Computed values

crystal  space group  case  functional  formation energy [eV per atom]  lab value
Sc2Sr2Se5  C2/c, #15  -  r²SCAN  -2.06  -
CoCO3F  P-1, #2  -  r2SCAN+U+rVV10  -1.54  -
scandium vanadate  P21/c, #14  -  r²SCAN  -3.11  -
IrSnS4  C2/m, #12  -  r2SCAN+rVV10  -0.50  -
MgSi3  P21/m, #11  -  r²SCAN  0.00  -
Mo2Ba3As4  C2/m, #12  -  r²SCAN  -0.94  -
Sc3RhB2  Pbcm  -  r²SCAN  -0.76  -
Sn5Si  P-1  -  r²SCAN  0.06  -
In2Zn3N4  C2221, #20  -  r²SCAN  0.03  -
MnTa5Ti2  Pn-3m, #224  -  r²SCAN  0.05  -
tetragonal germanium arsenide  -  no spin  r2SCAN+rVV10  0.06  -
Ga3NiO3  P63/m, #176  -  r²SCAN  -1.07  -
KNaNpO3  Pmma  -  r²SCAN  -2.40  -
Ge2Se5  C2/c, #15  no spin  r2SCAN+rVV10  -0.20  -
Sn2LiN3  Cmc21, #36  -  HSE06  0.00  -
rutile palladium(II) fluoride  P42/mnm, #136  -  HSE06  -1.39  formation enthalpy -495 kJ/mol (at 298 K, by solution calorimetry)
MnNiO3  P-1, #2  -  r²SCAN  -1.67  -
Ti3Sb4  C2/m  no spin  r2SCAN+rVV10  -0.42  -
WNF  P3, #143  -  r²SCAN  -1.33  -
Mn5Mg6Li27N22  P1, #1  -  r2SCANh  -0.61  -
Nb2S5  R-3m, #166  -  r2SCAN+rVV10  -0.87  -
RuIrSe4  Pmn21  -  r2SCAN+rVV10  -0.47  -
OsTc4Re4Ge  Amm2, #38  -  r²SCAN  -0.02  -
NaReSiO6  P21  -  r²SCAN  -2.15  -